DFT results

DD-r2SCANH predicts that AlB4N5 [I-4, #82] (+3% uniaxial strain parallel to [001]) has a calculated minimum direct band gap of 6.588 eV. DFT (LDA) predicts that C2H3As [Cmc21, #36] has a conduction-band effective mass of 0.92 m₀. rev-vdW-DF2 gives GeCl3 [R-3, #148] (at 1 GPa) a median energy of optical excitations of 8.063 eV. DFT-HSE06 predicts that TiZnGa2 [P4/mmm, #123] has an elastic stiffness coefficient c13 of 61.48 GPa, an elastic stiffness coefficient c33 of 228.0 GPa, an elastic stiffness coefficient c44 of 66.61 GPa, a VRH Poisson's ratio of 0.229, an aggregate compressional wave velocity VP of 5.541 km s⁻¹ and an aggregate shear-wave velocity VS of 3.284 km s⁻¹. HSE06+D3 gives SiCl4 [I-43m] (at 1.5 GPa) an onset of the high-absorption region (α ≥ 10/μm) of 7.841 eV, a R at 589 nm of 5.845 %, a refractive index n (λ = 589 nm) of 1.638, an extinction coefficient k at 589 nm of 0.000, a refractive index n (λ = 193 nm) of 1.864 and an extinction coefficient k at 193 nm of 0.000. DFT (LDA) gives ordered Mg0.5Hg0.5S [P3m1, #156] an orientationally averaged effective hole mass (harmonic average) of 0.300 m₀, a GH of 13.51 GPa, a modulus of elasticity (Hill average) of 37.85 GPa, an elastic stiffness coefficient c11 of 83.24 GPa and an elastic stiffness coefficient c12 of 58.04 GPa. vdW-DF-cx gives SrVSbO6 [P-1, #2] (P-1 ordered phase, 67% dissimilar pairs) (remark: doubtful: it includes the strain energy of another functional's geometry) an energy relative to the Cm ordering of -7.297 meV per atom. DFT (LDA) predicts that BeCu2SnSe4 [Fmm2, #42] has an electronic density of states near the Fermi level (within about 0.4 eV) of 0.243 states/eV per atom. DFT-HSE06 gives MgZnPb2P4O16 [C2/m, #12] a calculated minimum direct band gap of 2.822 eV. DFT-HSE06 predicts that CoAl2SO8 [Cmmm, #65] has a maximum atom-resolved spin moment of 0.899 μ_B. PET-OMAD-S+D3(BJ) (machine-learned potential) predicts that Be2Zn3S5 [R3m, #160] (+1.2% uniaxial strain parallel to [0001]) has a strain energy Es of 1.107 meV per atom and an applied uniaxial stress (σ > 0 for tension) of 1.765 GPa. PBEsol+DMFT predicts that MgMn2Hg2Te5 [Imm2, #44] has a calculated VBM–CBM gap of 0.88 eV. HSE03 predicts that SrMg2Cd6 [Immm] has a calculated VBM–CBM gap of 0.00 eV. optB86b-vdW gives Ti2Ni4ZnAl [P-3m1, #164] (-1.2% uniaxial strain parallel to [1-100]) an electronic density of states near the Fermi level (within about 0.2 eV) of 0.804 states/eV per atom. PET-OMAD-S (machine-learned potential) gives KCu3S2 [R-3m] (remark: without LO-TO splitting) a top zone-centre optical mode of 233 1/cm. MACE-MPA-0 (machine-learned potential) predicts that ordered Mg0.625Cd0.375 [Cmmm, #65] has a GH of 12.70 GPa, a modulus of elasticity (Hill average) of 34.13 GPa, a VRH Poisson's ratio of 0.344, an aggregate compressional wave velocity VP of 3.504 km s⁻¹, an aggregate shear-wave velocity VS of 1.710 km s⁻¹ and a θD from the mean sound velocity of 204.3 K. PET-OMat-S (machine-learned potential) gives MnFe11Ir4 [Pm-3m, #221] (-0.8% isotropic strain within the (001) plane) a strain energy Es of 1.175 meV per atom and an avg. in-plane stress (+ = tension) of -1.833 GPa. DFT-PBEsol predicts that URhAl [P-62m, #189] (+2.25% uniaxial strain parallel to [0001]) has a net magnetization of 0.61 μB/atom. In the lab, unstrained URhAl (P-62m) shows a saturation moment per atom of 0.35 μB (single crystal, 2 K, SQUID magnetometry). MACE-MPA-0 (machine-learned potential) predicts that CuNbS3 [C2/m, #12] has a lowest zone-centre optic mode frequency (negative when imaginary) of -35.77 1/cm. DFT-PBEsol predicts that Cd5Zn2STe6 [Cm, #8] has an orientationally averaged effective hole mass (harmonic average) of 0.154 m₀. PET-OMat-S (machine-learned potential) gives an atomically thin sheet of ordered CdS0.5Se0.5 a formation energy of -0.40 eV atom⁻¹. DFT (LDA) predicts that rutile VO2 [P42/mnm, #136] has an electronic density of states near the Fermi level (within about 0.2 eV) of 0.568 states/eV per atom, an electron spin polarization in an energy window around EF of 73.22 % and a maximum atom-resolved spin moment of 0.948 μ_B. DFT-r2SCAN gives La2Y3LuO9 [P3m1, #156] (-3.6% uniaxial strain parallel to [0001]) a V/N of 14.1 Å^3/atom. DFT-r2SCAN gives Hf6CuGa2 [P-62m, #189] a calculated density of 12.19 g/cm3, an average nearest-neighbor distance ⟨dNN⟩ of 2.772 Å, a unit-cell edge length a of 7.698 Å, a cell parameter along the c axis of 3.381 Å and a mean distance between the copper site and the 6 closest atoms of 2.620 Å.